Simulation summary

| compound | symmetry | system | measured | functional | remark | result |
|---|---|---|---|---|---|---|
| Mn$_{3}$Sn | P6$_{3}$/mmc | [0001], [1$\bar{1}$00] shear strain component = +1.2% | - | r²SCAN | - | theoretical bandgap 0.00 eV |
| PrAgAl$_{3}$ | I4mm | +1.5% biaxial (100) strain at constant perpendicular cell length | - | r²SCAN | - | total magnetic moment per atom 0.48 μB/atom |
| LaMnSbO$_{6}$ | P312 | - | - | HSE06 | doubtful | electron effective mass 1.81 mₑ |
| C$_{6}$H$_{4}$BrNO | P2$_{1}$/c | at a pressure of 6 GPa | C6H4BrNO (P21/c) at ambient pressure: volume 12.52 Å³/atom (290 K, diffraction) | r2SCAN+D3(BJ)-ATM | - | cell volume per atom 9.4 Å³ per atom |
| ZrFe$_{4}$Al$_{8}$ | I4/mmm | at a pressure of 5 GPa | - | HSE06 | - | total magnetic moment per atom 0.64 μB/atom |
| Fe$_{7}$Ni$_{3}$ | C2/m | ε_[001] = -1%, uniaxial | unstrained Fe0.7Ni0.3 (alloy, fcc, Fm-3m): saturation moment per atom 1.16 μB (powder, 5 K, 5 μm single-crystal particles, magnetization curve extrapolation) | HISS | doubtful: the cells may be in different spin or electronic states, so their differences needn't come from the stated change | total magnetic moment per atom 2.26 μB/atom |
| cadmium monoxide (CdO) | P6$_{3}$mc | - | CdO (Fm-3m): formation enthalpy -258.4 kJ/mol (298 K, Kubaschewski thermochemical tables) | TM | doubtful: it includes the strain energy of another functional's geometry | formation energy per atom -1.01 eV/atom |
| anhydrous copper nitroprusside (FeCuC$_{5}$N$_{6}$O) | - | - | - | HSE06 | - | total magnetic moment per atom 0.07 μB/atom |
| Cu$_{2}$Ga$_{2}$SiGeSe$_{8}$ | C2 | - | - | r²SCAN | - | average of the 4 shortest interatomic distances from the Ga site 2.430 Å |
| W$_{2}$Mo$_{5}$ | I4/mmm | - | - | SevenNet-l3i5 (machine-learned potential) | - | lowest zone-center optical phonon frequency (negative if imaginary) 58.34 cm-1 |
| AgCu4NiSn2 | Pm | - | - | r²SCAN | - | a 5.486 Å; b 4.338 Å; lattice parameter c 5.531 Å; density ρ 9.347 g/cm³; average nearest-neighbor distance ⟨d$_{NN}$⟩ 2.602 Å; lattice angle β of the conventional cell 117.3 ° |
| Hg2Mg5S4Se3 | R3m | - | - | PBEsol | - | cell volume per atom 24.9 Å³ per atom |
| Y5Mo2O12 | C2/m | -1.5% uniaxial strain along [100] | - | SevenNet-0 (machine-learned potential) | - | energy relative to the unstrained structure 1.801 meV/atom; σ (uniaxial, tension positive) -2.797 GPa |
| MgPd$_{6}$Ga | P4/mmm | - | - | HSE06 | - | incompressibility 148 GPa |
| TiSn$_{3}$S$_{4}$Te$_{4}$ | C2 | - | - | r²SCAN | doubtful: it includes the strain energy of another functional's geometry | formation energy per atom -0.47 eV/atom |
| Ru$_{5}$Pt$_{2}$Si$_{2}$Ge$_{2}$ | P3m1 | at a pressure of 10 GPa | - | MS0 | - | cell volume per atom 13.9 Å³ per atom |